Simulation summary

When GdScO3 (Pnma) is measured, the thermal conductivity is 3.5 W/(m K) (350 K, 3-omega). Within DFT (PBEsol), GdScO3 (P63cm) (temperature: 300, grain: 20) (remark: without scattering by spins) is found to have a κ$_{L}$ in the highest-conductivity direction (BTE, PBEsol, 300 K) of 10.83 W/(m·K), an average κ$_{L}$ at 300 K without isotope scattering (PBEsol, phonon BTE) of 10.56 W/(m·K), an a-axis lattice thermal conductivity at 300 K (BTE, PBEsol) of 10.83 W/(m·K), a b-axis lattice thermal conductivity κ$_{lat}$ at 300 K (PBEsol, phonon BTE) of 10.83 W/(m·K) and a phonon contribution to the thermal conductivity along c at 300 K (Peierls–Boltzmann equation, GGA-PBEsol) of 9.50 W/(m·K).

Li2CN2 (I4/mmm) (temperature: 300, grain: 20) was studied in DFT (PBEsol), where its κ$_{L}$ in the highest-conductivity direction (BTE, PBEsol, 300 K) equals 14.41 W/(m·K), its average κ$_{L}$ at 300 K without isotope scattering (PBEsol, phonon BTE) equals 14.16 W/(m·K), its proportion of heat-carrying phonon scattering caused by 4-phonon interactions at 300 K (Peierls-Boltzmann equation, DFT-PBEsol) equals 34.4 %, its thermal-conductivity-weighted median phonon mean free path Λ$_{50}$ at 300 K (Boltzmann transport, PBEsol) equals 22.7 nm, its a-axis lattice thermal conductivity at 300 K (BTE, PBEsol) equals 14.41 W/(m·K) and its b-axis lattice thermal conductivity κ$_{lat}$ at 300 K (PBEsol, phonon BTE) equals 14.41 W/(m·K).

Within DFT (PBEsol), PtSnSe (P2$_{1}$3) (temperature: 300, grain: 20) is found to have a κ$_{L}$ in the highest-conductivity direction (BTE, PBEsol, 300 K) of 12.63 W/(m·K), an average κ$_{L}$ at 300 K without isotope scattering (PBEsol, phonon BTE) of 12.89 W/(m·K), a proportion of heat-carrying phonon scattering caused by 4-phonon interactions at 300 K (Peierls-Boltzmann equation, DFT-PBEsol) of 3.4 %, a thermal-conductivity-weighted median phonon mean free path Λ$_{50}$ at 300 K (Boltzmann transport, PBEsol) of 141.2 nm, an a-axis lattice thermal conductivity at 300 K (BTE, PBEsol) of 12.63 W/(m·K) and a b-axis lattice thermal conductivity κ$_{lat}$ at 300 K (PBEsol, phonon BTE) of 12.63 W/(m·K).

hexagonal barium aluminate (P6$_{3}$) (temperature: 300) was studied in DFT (PBEsol), where its κ$_{L}$ in the highest-conductivity direction (BTE, PBEsol, 300 K) equals 2.04 W/(m·K), its average κ$_{L}$ at 300 K without isotope scattering (PBEsol, phonon BTE) equals 1.36 W/(m·K), its proportion of heat-carrying phonon scattering caused by 4-phonon interactions at 300 K (Peierls-Boltzmann equation, DFT-PBEsol) equals 16.5 %, its thermal-conductivity-weighted median phonon mean free path Λ$_{50}$ at 300 K (Boltzmann transport, PBEsol) equals 1.1 nm, its a-axis lattice thermal conductivity at 300 K (BTE, PBEsol) equals 1.02 W/(m·K) and its b-axis lattice thermal conductivity κ$_{lat}$ at 300 K (PBEsol, phonon BTE) equals 1.02 W/(m·K).

Experiment gives CuGaS2 (I-42d) a thermal conductivity of 9.3 W/(m K) (295 K). chalcopyrite copper gallium sulfide (temperature: 300) was studied in DFT (PBEsol), where its κ$_{L}$ in the highest-conductivity direction (BTE, PBEsol, 300 K) equals 15.69 W/(m·K), its average κ$_{L}$ at 300 K without isotope scattering (PBEsol, phonon BTE) equals 15.08 W/(m·K), its proportion of heat-carrying phonon scattering caused by 4-phonon interactions at 300 K (Peierls-Boltzmann equation, DFT-PBEsol) equals 14.9 %, its thermal-conductivity-weighted median phonon mean free path Λ$_{50}$ at 300 K (Boltzmann transport, PBEsol) equals 255.4 nm, its a-axis lattice thermal conductivity at 300 K (BTE, PBEsol) equals 14.56 W/(m·K) and its b-axis lattice thermal conductivity κ$_{lat}$ at 300 K (PBEsol, phonon BTE) equals 14.56 W/(m·K).

Ca$_{3}$Bi$_{2}$Ge$_{3}$O$_{12}$ (Ia-3d) (temperature: 300) was studied in DFT (PBEsol), where its κ$_{L}$ in the highest-conductivity direction (BTE, PBEsol, 300 K) equals 1.45 W/(m·K), its average κ$_{L}$ at 300 K without isotope scattering (PBEsol, phonon BTE) equals 1.51 W/(m·K), its proportion of heat-carrying phonon scattering caused by 4-phonon interactions at 300 K (Peierls-Boltzmann equation, DFT-PBEsol) equals 7.7 %, its thermal-conductivity-weighted median phonon mean free path Λ$_{50}$ at 300 K (Boltzmann transport, PBEsol) equals 7.1 nm, its a-axis lattice thermal conductivity at 300 K (BTE, PBEsol) equals 1.45 W/(m·K) and its b-axis lattice thermal conductivity κ$_{lat}$ at 300 K (PBEsol, phonon BTE) equals 1.45 W/(m·K).

Within DFT (PBEsol), Ag$_{2}$BeSiTe$_{4}$ (I-4) (temperature: 300) is found to have a κ$_{L}$ in the highest-conductivity direction (BTE, PBEsol, 300 K) of 2.32 W/(m·K), an average κ$_{L}$ at 300 K without isotope scattering (PBEsol, phonon BTE) of 2.20 W/(m·K), a proportion of heat-carrying phonon scattering caused by 4-phonon interactions at 300 K (Peierls-Boltzmann equation, DFT-PBEsol) of 21.2 %, a thermal-conductivity-weighted median phonon mean free path Λ$_{50}$ at 300 K (Boltzmann transport, PBEsol) of 61.1 nm, an a-axis lattice thermal conductivity at 300 K (BTE, PBEsol) of 2.32 W/(m·K) and a b-axis lattice thermal conductivity κ$_{lat}$ at 300 K (PBEsol, phonon BTE) of 2.32 W/(m·K).

Within DFT (PBEsol), wurtzite-stannite copper cadmium germanium sulfide (temperature: 300) is found to have a κ$_{L}$ in the highest-conductivity direction (BTE, PBEsol, 300 K) of 5.84 W/(m·K), an average κ$_{L}$ at 300 K without isotope scattering (PBEsol, phonon BTE) of 5.33 W/(m·K), a proportion of heat-carrying phonon scattering caused by 4-phonon interactions at 300 K (Peierls-Boltzmann equation, DFT-PBEsol) of 18.3 %, a thermal-conductivity-weighted median phonon mean free path Λ$_{50}$ at 300 K (Boltzmann transport, PBEsol) of 161.9 nm, an a-axis lattice thermal conductivity at 300 K (BTE, PBEsol) of 5.84 W/(m·K) and a b-axis lattice thermal conductivity κ$_{lat}$ at 300 K (PBEsol, phonon BTE) of 4.55 W/(m·K).